Simulation summary

LaY2ScO6 (space group Cm), (010) surface, 5.6 Å film by hybrid DFT (HSE06) -> mean distance to the nearest neighbour 2.124 Å, distance between the film's outermost nuclei 4.259 Å, shortest distance between two atoms 1.930 Å
Cr4Al, (110) film, about 9 Å thick ({310} on the underlying cubic axes), with Mo for the outermost Cr by DFT (PBEsol) -> mean distance to the nearest neighbour 2.384 Å, height between the outermost atoms 8.329 Å, distance from a replaced site to the nearest atom of the rest of the film 2.269 Å
NbS (space group P-3m1, trigonal), Ag_Nb, sublattice concentration 1/18 by DFT (PBEsol) -> substitution energy 2.3 eV
(100) CoPt2 surface (space group I4/mmm, tetragonal), 5.4 Å thick film by DFT (PBEsol) -> density of states within about 0.2 eV of the Fermi level 1.134 states/eV per atom, spin polarisation near the Fermi level -35.67 %, largest spin moment on one atom 2.100 μB
Ba2SiO4 (space group P21/m), (010) surface, 14.2 Å film by HLE16 -> ionization potential 6.6 eV
(101) Ta2Ge surface (space group I4/mcm, tetragonal), 10.0 Å thick film by DFT (r2SCAN) -> surface energy 2.2 J/m2
(11-20) MgPbSe2 surface (space group R3m, rhombohedral), 12.0 Å thick film by r2SCAN+rVV10 -> electron affinity 3.1 eV
ScMo5 (space group Cmmm) by DFT (LDA) -> density of states within about 0.2 eV of the Fermi level 0.595 states/eV per atom
(10-10) Mg3Ir2PtIn3 surface (space group P-62m, hexagonal), 6.6 Å thick film by hybrid DFT (HSE06) (remark: doubtful) -> density of states within about 0.2 eV of the Fermi level 0.438 states/eV per atom
Hf2ZrIrN (space group Cmcm), (110) surface, 12.4 Å film by GAM (remark: doubtful: it includes the strain energy of another functional's geometry) -> surface energy 2.2 J/m2
BiSbSeTe2, Ge substituting for Sb in a sheet, 1 in 7 by DFT (r2SCAN) -> lattice constant a 4.245 Å, height between the outermost atoms 7.169 Å, mean distance from the doped site to its 6 nearest neighbours 2.952 Å, change in area per atom -1.047 %
Fr4TlF5 (space group I4, tetragonal), Cl_F (5-fold site), sublattice concentration 1/15 by HISS -> theoretical widest gap near the Fermi level 5.966 eV, theoretical gap between filled and empty levels 5.966 eV
Lu2AuCu (space group Pmc21, orthorhombic) by PET-OMat-S (machine-learned potential) -> bulk modulus 87 GPa
RuPtRh4Co2Al8 (space group P2/m, monoclinic) by PET-OMat-S (machine-learned potential) -> elastic Debye temperature 453.4 K
Mo3VTe8 (space group Pmm2, orthorhombic), neutral vanadium self-interstitial, 24-atom host supercell, chemical potentials taken from the elemental phases by DFT (r2SCAN) (remark: doubtful: it includes the strain energy of another functional's geometry) -> formation energy 0.2 eV
Sc6SiAs2Se3 (space group C2/m, monoclinic), neutral V_Se (site 2 of 2), 36-atom simulation cell by DFT (r2SCAN) -> density of states within about 0.4 eV of the Fermi level 0.350 states/eV per atom
(001) orthorhombic Cu3Ge surface, 4.5 Å thick film by DFT (r2SCAN) -> work function 4.7 eV [measured: Cu3Ge (Pmmn): work function = 4.47 eV (epitaxial film on sapphire, average value, Kelvin probe force microscopy)]
(010) IrNi5 surface (space group Amm2, orthorhombic), 5.1 Å thick film by DFT (PBEsol) -> theoretical band gap 0.0 eV
fct CoPt by WC -> density of states within about 0.4 eV of the Fermi level 1.177 states/eV per atom, spin polarisation near the Fermi level -57.54 %, largest spin moment on one atom 1.845 μB [measured: ordered moment = 1.7 μB (for Co, on a powder)]
YB6 (space group Pm-3m), Er substituting for Y, 1 in 4 by hybrid DFT (HSE06) -> density of states within about 0.4 eV of the Fermi level 0.215 states/eV per atom, spin polarisation near the Fermi level -54.46 %, net spin moment of the cell 2.316 μB, largest spin moment on one atom 2.482 μB
(11-20) RaSr2S3 surface (space group P-3m1, trigonal), 8.7 Å thick film by DFT (PBEsol) -> surface energy 0.7 J/m2
SbTeBr (space group P3m1, trigonal), As_Te, sublattice concentration 1/9 by MACE-MPA-0+D3(BJ) (machine-learned potential) -> substitution energy 0.6 eV
In2Al3P3S3 (space group Pmm2, orthorhombic) by DFT (PBEsol) -> electron effective mass 0.31 m_e
NbSnS2Se2 (space group P-3m1), neutral S interstitial, 24-atom cell, from the pure elements by r2SCAN+D3(BJ) -> formation energy 1.3 eV